Within DFT (PBEsol), Hg₃PbTe₄ (space group #215) is found to have a longitudinal sound speed in the polycrystalline material of 2.417 km/s, a transverse wave speed cT in a polycrystalline solid of 0.751 km/s and a θD from the mean sound velocity of 76.00 K.
Within optPBE-vdW, BaCa₂Cu₂Ga₂ (space group #166) is found to have a density of states within about 0.2 eV of the Fermi energy of 0.787 states/eV per atom.
Within DFT (PBEsol), palladium silicide (Pd₂Si) (space group #225) is found to have a lowest optical phonon frequency at Γ (imaginary shown as negative) of 194.4 1/cm.
Within MVS, nitrogen (N) (space group #194) is found to have a computed band gap Eg of 7.78 eV. When N2 (Pa-3) is measured, the optical gap is 8.5 eV (film, 6 K, VUV absorption).
Within MACE-MPA-0 (machine-learned potential), Hf₅FeAg₄ (space group #123) (remark: without LO-TO splitting) is found to have an ω_max(Γ) of 144 1/cm.
Within DFT (PBEsol), Al5P2AsSb2 (space group I-4m2) is found to have an electron effective mass of 0.30 m0.
Within hybrid DFT (HSE06), NiPtGe₄ (space group #18) is found to have a density of states within about 0.4 eV of the Fermi energy of 0.282 states/eV per atom.
TiNb₆C₂N₅ (space group #44) was studied in hybrid DFT (HSE06), where its cell volume per atom equals 10.5 Å^3/atom.
Within DFT (r2SCAN), Ta₃WB₃ (space group #160) (uniaxial strain ε = +1.5% along [0001]) is found to have an average strain perpendicular to the loading direction of -0.471 %.
TiPt₂Si₆ (space group #164) was studied in PET-OMat-S (machine-learned potential), where its second-order elastic constant C44 equals 36.16 GPa, its νH equals 0.359, its longitudinal sound speed in the polycrystalline material equals 5.066 km/s, its transverse wave speed cT in a polycrystalline solid equals 2.376 km/s and its θD from the mean sound velocity equals 313.4 K.
Within BEEF-vdW, Sc2LiGa2 (space group P4/mbm) is found to have a cell volume per atom of 19.5 Å^3/atom.
Within rev-vdW-DF2, Hg2Zn3Te5 (space group I-4m2) (+3% biaxial strain in the (001) plane, other dimensions held) is found to have a strain energy per atom of 14.59 meV per atom and a mean in-plane normal stress in the tension-positive convention of 2.341 GPa.
Within DFT (PBEsol), FeTi₂S₄ (space group #227) (at a pressure of 6 GPa) is found to have an a-axis lattice constant of 9.686 Å, a density of 4.090 g/cc, an average nearest-neighbor distance ⟨dNN⟩ of 2.210 Å, a shortest bond length from Fe to its first coordination sphere of 2.134 Å, a longest Fe bond length in the first coordination shell of 2.134 Å and a change in cell volume of -5.241 %. Experiment gives FeTi2S4 (heideite, C2/m) at ambient pressure a density of 3.95 g/cm³.
Within DFT (PBEsol), Mn₃Ga (space group #194) (remark: not the ground state) is found to have a total magnetic moment per atom of 0.78 Bohr magnetons per atom. Experimentally, Mn3Ga (D0_22, I4/mmm) has a saturation moment per atom of 0.1 μB.
TaVN (space group #129) was studied in DFT (r2SCAN), where its cell volume per atom equals 11.6 Å^3/atom.
Within PET-OMAD-S (machine-learned potential), ZrAuSn (space group #186) is found to have a VRH shear modulus G of 46.35 GPa, a VRH Young's modulus of 122.0 GPa, a ΔE relative to Pnma of -3.09 meV per atom, a νH of 0.317, a longitudinal sound speed in the polycrystalline material of 3.937 km/s and a transverse wave speed cT in a polycrystalline solid of 2.040 km/s.
Ga₂Al₄As₃Bi₃ (space group #156) was studied in PET-OMat-S (machine-learned potential) (remark: without LO-TO splitting), where its ω_max(Γ) equals 343 1/cm.
Within SevenNet-0 (machine-learned potential), Cr₃CP (space group #63) is found to have a cell volume per atom of 10.7 Å^3/atom.
Within DFT (r2SCAN), AgTiSnS₄ (space group #74) (uniaxial strain ε = +1% along [001]) is found to have an a-axis lattice constant of 7.241 Å, a b-axis length of 7.603 Å, a c of 10.86 Å, a density of 4.472 g/cc, an average nearest-neighbor distance ⟨dNN⟩ of 2.486 Å and a shortest bond length from Ag to its first coordination sphere of 2.492 Å.
Within PET-MAD-S 1.6 (machine-learned potential), TaPd₇ (space group #225) is found to have a ΔEf of -0.29 eV/atom.
Within EAM (force field), ZrPt₇ (space group #225) (uniaxial strain ε = +1.5% along [111]) is found to have a cell volume per atom of 16.2 Å^3/atom.
C₈H₄N₂ (space group #14) (at a pressure of 4.5 GPa) was studied in HSE06+D3, where its computed direct band gap equals 3.687 eV.
Ru2Mn (space group P-3m1) (on the lattice of Fe2Mn) was studied in hybrid DFT (HSE06), where its total magnetic moment per atom equals 1.07 Bohr magnetons per atom.
Within DD-RSH-CAM, As₂S₂Se (space group #160) (biaxially strained by +1% in the (0001) plane, cell otherwise fixed) is found to have a computed band gap Eg of 0.90 eV. In the lab, unstrained As2S2Se (amorphous) shows an optical gap of 1.79 eV (298 K, glass; edge at 15% transmission, 0.178 cm thick (absorption about 8 cm-1), optical transmission).